## Pb2SnSSe2 in P-3m1, #164, +2% biaxial strain parallel to (10-10)
r²SCAN results
unit-cell parameter c: 10.71 Å
crystal density: 7.043 g/cm³
average nearest-neighbor distance: 3.007 Å
minimum distance from Sn to its nearest neighbors: 3.019 Å
maximum first-shell Sn–neighbour separation r_max: 3.044 Å
lattice strain perpendicular to the (10-10) planes: -1.774 %

## ordered Hf0.75Ti0.25O2 in C2/m, #12, -1.6% biaxial strain parallel to (001)
r²SCAN results
lowest Γ-point phonon frequency excluding acoustic modes (imaginary reported as negative): 75.02 cm^-1
mean high-frequency relative permittivity: 4.941
n_avg (long-wavelength limit, mean over directions): 2.223

## ZrTiBSe in P-6m2, #187, same cell size and shape as ZrTiCSe
HISS results
density of states within about 0.2 eV of the Fermi energy: 0.357 states/eV per atom

## ordered Al0.5Ga0.5F3 in R-3, #148
r²SCAN results
cell volume per atom: 11.1 Å3/atom

## CuAgIn in Cc
PBEsol results
compression modulus: 100 GPa

## SrCa5S2Se4 in C2/m, #12
PBEsol results
polycrystalline P-wave velocity: 5.221 km/s
transverse wave speed c_T in a polycrystalline solid: 3.098 km/s
Debye temperature from elastic wave velocities: 349.4 K

## Zr6MoW3 in Amm2
PBEsol+DMFT results
max. long-lived d moment (PM state): 0.201 μB
max. instantaneous d moment: 1.769 μB
mass enhancement m*/m: 1.022

## Mg2LiTlSe4 in Cm
r²SCAN results
ΔH_f: -1.09 eV atom⁻¹

## LiPF6 in Fm-3m, #225
vdW-DF3-opt1 results
remark: without LO-TO splitting
maximum zone-center phonon frequency (no LO-TO splitting): 798 cm^-1

## LaPd5P in P4/mmm, #123
optB88-vdW results
calculated energy gap: 0.00 eV

## MgCuTeF in P4/nmm, #129
PET-MAD-S 1.6 (machine-learned potential) results
cell volume per atom: 16.8 Å3/atom

## B1 CsF
HSE06@PBE results
calculated energy gap: 7.39 eV
experiment: band gap 9.9 eV

## Sc2InAl3Sb6 in Pm, #6
HSE06 results
calculated energy gap: 0.00 eV

## Ba2LaSbO6 in R-3, #148
PBEsol results
crystal density: 6.594 g/cm³
average nearest-neighbor distance: 2.185 Å
a: 6.115 Å
unit-cell parameter c: 14.73 Å
mean bond length between the La site and its 6 nearest neighbours: 2.346 Å

## Ag3BiTe4 in C2/m, #12
HSE06 results
calculated energy gap: 0.00 eV

## Ba2SnGeO6 in P21, #4
MACE-MPA-0 (machine-learned potential) results
Hill shear modulus: 23.62 GPa
Young's modulus (Voigt–Reuss–Hill average): 61.83 GPa
maximum zone-centre phonon frequency ω_max of the modelled cell: 725.3 cm^-1
mixing enthalpy with respect to P212121 BaGeO3 and P212121 BaSnO3: 13.60 meV/atom
Poisson's ratio (Hill): 0.309
polycrystalline P-wave velocity: 4.112 km/s